Simulation summary

Task: estimate the MEAM (force field) result for L12 Pd3V (remark: not the ground state).
Answer: longitudinal wave speed cL in a polycrystal 5.380 km s⁻¹, transverse sound velocity vt of the polycrystalline aggregate 2.463 km s⁻¹ and Debye temperature (elastic) 339.1 K
In the lab, Pd3V (I4/mmm) shows a longitudinal speed of sound of 5.14 km/s (by ultrasonic measurement, on a polycrystal) and a transverse speed of sound of 2.664 km/s (polycrystal, ultrasonic).

Q: What does PET-OMat-S (machine-learned potential) give for SrBaGe [#216]?
A: The longitudinal wave speed cL in a polycrystal is 3.004 km s⁻¹, the transverse sound velocity vt of the polycrystalline aggregate is 1.577 km s⁻¹ and the Debye temperature (elastic) is 152.3 K.

Task: estimate the HSE12 result for In2HgTe3Se [#8].
Answer: longitudinal wave speed cL in a polycrystal 2.863 km s⁻¹, transverse sound velocity vt of the polycrystalline aggregate 1.602 km s⁻¹ and Debye temperature (elastic) 163.3 K

Q: What does PBEsol give for AuAg3Li4S4 [#12]?
A: The longitudinal wave speed cL in a polycrystal is 3.429 km s⁻¹, the transverse sound velocity vt of the polycrystalline aggregate is 1.571 km s⁻¹ and the Debye temperature (elastic) is 199.2 K.

Q: What does EAM (force field) give for AuPt7 [#225]?
A: The longitudinal wave speed cL in a polycrystal is 3.984 km s⁻¹, the transverse sound velocity vt of the polycrystalline aggregate is 1.572 km s⁻¹ and the Debye temperature (elastic) is 213.7 K.

Task: estimate the PBEsol result for Sc5YC4 [#12].
Answer: longitudinal wave speed cL in a polycrystal 5.754 km s⁻¹, transverse sound velocity vt of the polycrystalline aggregate 3.254 km s⁻¹ and Debye temperature (elastic) 420.2 K

Q: What does PBEsol give for Al2La2Ca [#65]?
A: The longitudinal wave speed cL in a polycrystal is 3.648 km s⁻¹, the transverse sound velocity vt of the polycrystalline aggregate is 2.057 km s⁻¹ and the Debye temperature (elastic) is 217.3 K.

Q: What does PET-OMAD-S (machine-learned potential) give for 3C-carborundum?
A: The longitudinal wave speed cL in a polycrystal is 11.73 km s⁻¹, the transverse sound velocity vt of the polycrystalline aggregate is 7.327 km s⁻¹ and the Debye temperature (elastic) is 1103 K.
Experiment gives it a longitudinal speed of sound of 11.2 km/s (cubic) and a Debye temperature of 1200 K (3C, 300 K). Experiment gives SiC (phase not stated) a transverse speed of sound of 7485 m/s (ceramic).